Crystal & Space group & Functional & Cell volume per atom [A^3/atom] & lab value \\
\hline
F6TiTl2 & #164 & DFT-PBEsol & 15.9 & - \\
ordered Sc0.5In0.5N & #12 & MACE-MPA-0 (machine-learned potential) & 12.2 & - \\
HfZr5N8 & R-3m & DFT-PBEsol & 13.3 & - \\
orthorhombic tridymite (O2Si) & #20 & DFT-PBEsol & 15.3 & volume 15.08 Å³/atom (diffraction) \\
LaNiSi & #109 & PET-OMat-S (machine-learned potential) & 20.4 & - \\
GeO8SiSn2 & #71 & MACE-MPA-0 (machine-learned potential) & 10.7 & - \\
LuMg3 & #221 & PET-OMat-S (machine-learned potential) & 24.5 & - \\
CTaTi & #156 & DFT-PBEsol & 13.1 & - \\